Simulation summary

Mg2CdZn2Te5 (R3m) | r²SCAN (remark: without LO-TO splitting) | highest zone-center phonon frequency 286 cm-1
CaCu2SiO4 (I-42m) | PBEsol+U+D4 (remark: doubtful: it relaxed to a cell whose proportions differ from the given one's by over 8%) | volume 11.7 Å³/atom
Ca2NiPd (Immm) | HSE | density of states within about 0.4 eV of the Fermi level 0.340 states/eV per atom
CdMg2S2Se (R3m) | evGW0@r2SCAN | computed band gap 3.13 eV
SiTe2 (P21/c) | r2SCAN+D3(BJ) | computed smallest direct gap 1.480 eV
ordered W0.75Mo0.25Ta2 (Immm) | EAM (force field) | volume 17.2 Å³/atom
CaInVF6 (P312) | r²SCAN | lowest optical phonon at the zone centre (negative if imaginary) 48.35 cm⁻¹
Cs2HgSiSe4 (I-4) | r²SCAN | volume 34.0 Å³/atom
Pb6CdTe7 (I4/mmm) | GFN1-xTB (tight binding) | lowest optical phonon at the zone centre (negative if imaginary) 15.44 cm⁻¹
Mg2Cd2S3Se (Cm) | r²SCAN | mean distance from Cd to its 4 nearest neighbours 2.562 Å | mean distance from Mg to its 4 nearest neighbours 2.496 Å
GaAl2N3 (I-4m2), uniaxially strained by -3% along [001] | HSE | computed smallest direct gap 4.651 eV; vs experiment: GaAl2N3 (alloy, P63mc): band gap 4.87 eV (film, optical transmittance and reflectance)
gamma-CsSnBr3 | r²SCAN | computed smallest direct gap 2.958 eV
Zr4N3 (R-3m) | PET-MAD-S 1.6 (machine-learned potential) | formation energy -1.69 eV/atom
ScAgS2 (P-421m) | HSE | volume 19.4 Å³/atom
Sc3Tl2InS6 (C2/m) | GGA-PBEsol | transverse speed of sound in a polycrystal 2.471 km/s | elastic Debye temperature 291.6 K
ordered Sn0.25Si0.25Ge0.5 (R3m), +1.5% equibiaxial strain in (0001) | GGA-PBEsol | strain normal to the (0001) plane -0.657 %
Sn2Ge4Se2Te3S (Cm) | HSE | hole mass (harmonic mean over directions) 0.157 m_e
Au7Pt (Fm-3m) | GGA-PBEsol | volume 16.7 Å³/atom
Hf3ZrCN3 (Pm-3m) | PET-OMat-S (machine-learned potential) (remark: without LO-TO splitting) | highest zone-center phonon frequency 561 cm-1
HfZrS2Se2 (Cm), uniaxially strained by +3% along [010] | PET-MAD-S 1.6+D3(BJ) (machine-learned potential) (remark: without LO-TO splitting) | highest zone-center phonon frequency 295 cm-1
MgSc3Ag2 (P4/mmm) | LDA+SOC | computed band gap 0.00 eV
VCu (Pm-3m) | GGA-PBEsol (remark: without LO-TO splitting) | highest zone-center phonon frequency 193 cm-1
ZnCdH2O2F2 (Pm) | GGA-PBEsol | lowest optical phonon at the zone centre (negative if imaginary) 68.25 cm⁻¹ | mean electronic relative permittivity 3.187 | long-wavelength refractive index (mean over directions) 1.785
MgCu2Ga (P4/mmm), under +1.2% shear between [100] and [001] | LDA | density of states within about 0.2 eV of the Fermi level 0.276 states/eV per atom | mean Fermi velocity 10.72 10⁵ m/s
MnInAl (Pmmm) | GGA-PBEsol | computed band gap 0.00 eV
RhIr2 (I4/mmm) | GGA-PBEsol | resistivity from phonons at 300 K (in the basal plane) 4.787 μΩ cm | resistivity from phonons at 300 K (along c) 5.731 μΩ cm | electron-phonon coupling constant λ 0.371 | electrons' mean free path at 300 K 8.840 nm
CsOsF6 (R-3), [1-100] axis strained by +3%, remaining dimensions unchanged | r2SCAN+D3(BJ)-ATM | net magnetic moment 0.38 μB/atom
In3BN2SbP (Cm) | GGA-PBEsol | lowest optical phonon at the zone centre (negative if imaginary) 59.67 cm⁻¹
MoAu6Zn (P4/mmm) | AM05 (remark: doubtful: it includes the strain energy of another functional's geometry) | formation energy 0.21 eV/atom
CdB2SiO6 (R-3), on the lattice of CdB2GeO6 | r²SCAN (remark: without LO-TO splitting) | highest zone-center phonon frequency 1207 cm-1
Ir2Si (P-62m) | PET-OMat-S (machine-learned potential) | lowest optical phonon at the zone centre (negative if imaginary) 19.14 cm⁻¹
HfTa2V3N6 (P-6m2) | PET-OMat-S (machine-learned potential) (remark: without LO-TO splitting) | highest zone-center phonon frequency 663 cm-1